Calculated properties

Crystal	Space group	System	Theory	Remark	Result	observed
HgPb2SnTe4	P4/mmm, no. 123	(110) biaxial strain, ε = +4.5%	GGA-PBEsol	-	relative change in the (110) interplanar spacing -1.437 %	-
Cd4SSeTe2	P3m1	+0.75% biaxial strain in the (0001) plane	r²SCAN	-	average volume per atom 31 Å^3/atom	-
Al3GaO6	Cm, no. 8	[100] axis strained uniaxially by +1%	GGA-PBE	-	CBM effective mass 0.35 m₀	-
GeSi7	P-43m, no. 215	(001) biaxial strain, ε = -2.4%	LDA	doubtful: the gap is so narrow that the bands may be crossed or inverted	calculated energy gap 0.1 eV	-
AgBi2In	C2/m, no. 12	in the unit cell of AgInSn2	GGA-PBE	-	DOS near EF (about ±0.2 eV) 0.468 states/eV per atom; mean magnitude of the group velocity on the Fermi surface 9.520 10⁵ m/s	-
InO3Sc	R32, no. 155	[11-20] axis strained uniaxially by -0.8%	WC	-	calculated energy gap 2.9 eV	-
GeO6SnZn2	R3, no. 146	P = 12 GPa	GGA-PBE	-	volumetric strain -6.624 %	-
Bi2Te3	R-3m	at 4.5 GPa	LDA	-	average volume per atom 31 Å^3/atom	Bi2Te3 (R-3m) at ambient pressure: volume = 33.87 Å³/atom (diffraction)
CSi3	P3m1, no. 156	[0001], [1-100] shear strain component = +3.6%	LDA	-	DOS near EF (about ±0.2 eV) 0.227 states/eV per atom; mean magnitude of the group velocity on the Fermi surface 5.505 10⁵ m/s; ΔE vs. the undeformed cell 3.982 meV/atom; shear component of the stress tensor 2.509 GPa	-
LuS2Se2Ta	-	2D sheet, biaxially strained in plane by +1%	GGA-PBEsol	-	calculated energy gap 0.0 eV	-
cubic BiLi3	-	[111] axis strained uniaxially by -2.25%	GGA-PBEsol	-	lattice parameter a 6.597 Å; crystal density 5.319 g/cc; mean NN distance 2.813 Å; minimum first-shell distance around Li 2.812 Å; longest center-to-vertex distance in the Li coordination polyhedron 2.871 Å; avg. transverse strain εT 0.022 %	unstrained BiLi3 (Fm-3m): a = 6.708 Å (powder, X-ray diffraction), density = 5.03 g/cm³ (X-ray density)
Fe2Ni2Pd3Pt	Amm2, no. 38	-	PET-OMat-S (machine-learned potential)	-	average volume per atom 14 Å^3/atom	-
W3MoS2Te6	Pm	-3.6% uniaxial strain along [100]	r2SCAN+D3(BJ)	-	longest center-to-vertex distance in the W coordination polyhedron 2.811 Å; avg. transverse strain εT 1.263 %	-
AlGa2N4Y	Pm, no. 6	(001) biaxial strain, ε = +0.8%	LDA	-	calculated energy gap 1.3 eV	-
AgBaNaSe4Sn	C2, no. 5	-	r2SCAN+D3(BJ)	-	lowest ω_opt(Γ) (< 0 if imaginary) 30.72 cm^-1; relative permittivity εr (electronic contribution, averaged over directions) 5.992; orientationally averaged refractive index in the long-wavelength limit 2.448	-
BaMg2Pb	P4/mmm, no. 123	-	PET-MAD-S 1.6 (machine-learned potential)	-	formation energy per atom -0.1 eV atom⁻¹	-